Calculated properties

vdW-DF-C09 gives SrY2Cl8 in P4/mmm a calculated Eg^dir of 2.990 eV.
vdW-DF3-opt1 predicts that Li3PSe4 in I-42m has a calculated Eg^dir of 1.873 eV.
HSE06+D3 gives C14H14Cl2ZnN2O in P-1 (on the lattice of C14H14Cl2HgN2O) a calculated Eg^dir of 2.930 eV.
r2SCAN gives KCuC2 in #123 a calculated Eg^dir of 1.988 eV.
r2SCAN+D3(BJ) predicts that C5H7N3O3 in P21/c (at 2 GPa) has a calculated Eg^dir of 2.282 eV.
r2SCAN gives ZrTi3O8 in Pm (-2.4% uniaxial strain along [010]) a calculated Eg^dir of 3.178 eV.
HSEsol predicts that SrIn2O4 in Ama2 (+0.75% biaxial strain in the (001) plane) has a calculated Eg^dir of 2.712 eV. Measurements on unstrained SrIn2O4 (tunnel structure, Pnma) find a band gap of 3.6 eV.
HSE06 predicts that Be4ZnS5 in #119 has a calculated Eg^dir of 4.036 eV and a harmonic mean of the directional hole effective masses of 0.518 mₑ.
LC-ωPBE gives SnZnSe2 in #156 (at 2 GPa) a calculated Eg^dir of 4.799 eV.
r2SCAN gives Ge2SnSiO8 in #47 (+2% uniaxial strain along [001]) a calculated Eg^dir of 2.186 eV.
HSE06 predicts that Mg4Zn3CdSe8 in C2 (+4.5% uniaxial strain along [001], other dimensions held) has a calculated Eg^dir of 2.554 eV, a harmonic mean of the directional hole effective masses of 0.470 mₑ, an E(ε) − E(0) of 12.99 meV per atom and a uniaxial stress (tension positive) of 3.602 GPa.
LDA predicts that As2TeO6 in Cmce has a calculated Eg^dir of 0.744 eV.
revTPSS gives Cd3Hg2S4Se in #119 a calculated Eg^dir of 0.272 eV.
rev-vdW-DF2 predicts that In2ZrSe3 in #11 (+2.4% biaxial strain in the (010) plane) (remark: doubtful: the gap is so narrow that the bands may be crossed or inverted) has a calculated Eg^dir of 0.086 eV.
evGW0@r2SCAN predicts that TlVF8 in Amm2 (-1% uniaxial strain along [001]) has a calculated Eg^dir of 5.651 eV.
HSE06 gives MgCd2Sn2Se5 in #166 a calculated Eg^dir of 0.736 eV.
r2SCAN+rVV10 predicts that BN (boron nitride) in #187 (+3% uniaxial strain along [1-100], other dimensions held) has a calculated Eg^dir of 4.931 eV. Experiment gives BN (hexagonal (layered), P63/mmc) a smallest direct gap of 6.42 eV (film, 300 K, photocurrent excitation spectroscopy).
r2SCAN gives a two-dimensional crystal of InSiTe3 a calculated Eg^dir of 1.166 eV.
PBE0@PBE gives Mg2GeSiO6 in #9 (+2.4% uniaxial strain along [001]) a calculated Eg^dir of 6.183 eV.
HSE06 predicts that SnPb4Se5 in R-3m (-2.4% uniaxial strain along [1-100]) has a calculated Eg^dir of 0.511 eV.
CAM-B3LYP predicts that Sn2PtS3Se3 in P3m1 has a calculated Eg^dir of 4.484 eV.
PBEsol gives SnHg3S4 in P-43m (+2% biaxial strain in the (001) plane) a calculated Eg^dir of 0.949 eV.
HISS predicts that COSe in #160 (at 1 GPa) has a calculated Eg^dir of 5.638 eV and a harmonic mean of the directional hole effective masses of 1.932 mₑ.
HSE06 gives NaIn4I5 in #166 (+3.6% biaxial strain in the (0001) plane) a calculated Eg^dir of 2.142 eV.